{"formula": "RbMgAuTe2", "sg": "C2/m, No. 12", "case": "neutral Rb vacancy (VRb), 30-atom cell", "xc": "r²SCAN", "calculated widest DOS gap near the Fermi level E_F [eV]": 2.272, "calculated energy of the lowest unoccupied state relative to the highest occupied state [eV]": 0.000}
{"formula": "Y2ZnMnO6", "sg": "C2/m, No. 12", "case": "Sb substitutional on Mn (SbMn), 1 in 4", "xc": "GGA-PBEsol", "remark": "doubtful", "calculated widest DOS gap near the Fermi level E_F [eV]": 1.551}
{"formula": "NiTaO4", "sg": "I41md, No. 109", "case": "neutral H in an interstitial position (H_i), 36-atom cell", "xc": "r²SCAN", "remark": "doubtful: the cell isn't fully relaxed", "calculated widest DOS gap near the Fermi level E_F [eV]": 0.449, "calculated energy of the lowest unoccupied state relative to the highest occupied state [eV]": 0.000}
{"formula": "Ba2BiNbO6", "sg": "R-3, No. 148", "lab value": "Ba2BiNbO6 (double perovskite, R-3): band gap = 2.8 eV (film, 300 K, UV-vis-NIR absorption)", "xc": "OFR2", "calculated widest DOS gap near the Fermi level E_F [eV]": 2.166, "calculated energy of the lowest unoccupied state relative to the highest occupied state [eV]": 2.166}
{"formula": "Zr2TiGeO8", "sg": "P2", "case": "Pd substituting for Ge, 1 in 4", "xc": "RS-DDH", "calculated widest DOS gap near the Fermi level E_F [eV]": 4.073, "calculated energy of the lowest unoccupied state relative to the highest occupied state [eV]": 4.073}
{"formula": "PdO2F2", "sg": "P-1", "xc": "HSE", "calculated widest DOS gap near the Fermi level E_F [eV]": 2.161, "calculated energy of the lowest unoccupied state relative to the highest occupied state [eV]": 2.161}
{"formula": "Zn2SiF8", "sg": "C2/m, No. 12", "xc": "HSE", "calculated widest DOS gap near the Fermi level E_F [eV]": 7.101, "calculated energy of the lowest unoccupied state relative to the highest occupied state [eV]": 7.101}
{"formula": "CoTcCl6", "sg": "P-31m", "case": "neutral H interstitial, 24-atom cell", "xc": "HSE", "remark": "doubtful", "calculated widest DOS gap near the Fermi level E_F [eV]": 1.210, "calculated energy of the lowest unoccupied state relative to the highest occupied state [eV]": 1.210, "total magnetic moment per cell [μ_B]": 1}